{"formula": "hafnium(IV) nitride (Hf₃N₄)", "sg": "R3̄m", "xc": "r²SCAN+D3(BJ)", "atomic volume [Å^3/atom]": 12, "observed": "Hf3N4 (I-43d): volume = 10.75 Å³/atom (diffraction)"}
{"formula": "SZr₂", "sg": "Cmcm", "xc": "r2SCAN", "atomic volume [Å^3/atom]": 20}
{"formula": "Ag₂HgS₄Si", "sg": "Pmn2₁", "xc": "r2SCAN", "atomic volume [Å^3/atom]": 22}
{"formula": "AgCu₂", "sg": "I4/mmm", "xc": "EAM (force field)", "atomic volume [Å^3/atom]": 14}
{"formula": "InMo₃S₃", "sg": "P6₃/m", "xc": "PBEsol", "atomic volume [Å^3/atom]": 19}
{"formula": "MgO₆Si₂Zn", "sg": "C2/c", "xc": "r²SCAN+D3(BJ)", "atomic volume [Å^3/atom]": 11}
{"formula": "Co₈Pt", "sg": "I4/mmm", "xc": "PET-OMat-S (machine-learned potential)", "atomic volume [Å^3/atom]": 11}
{"formula": "HfZr4PtS12", "sg": "C2/m", "xc": "r²SCAN+D3(BJ)", "atomic volume [Å^3/atom]": 22}
{"formula": "F₈Ni₂Pt", "sg": "C2/m", "xc": "HSE06", "remark": "not the ground state", "atomic volume [Å^3/atom]": 12}
{"formula": "Bi₂CaO₄", "sg": "C2/m", "xc": "vdW-DF-C09", "atomic volume [Å^3/atom]": 17}
{"formula": "Li2CdSiS4", "sg": "I-4", "xc": "PET-OMAD-S+D3(BJ) (machine-learned potential)", "atomic volume [Å^3/atom]": 20}
{"formula": "GaPt₂Y₂", "sg": "P4/mbm", "xc": "r2SCAN", "atomic volume [Å^3/atom]": 21}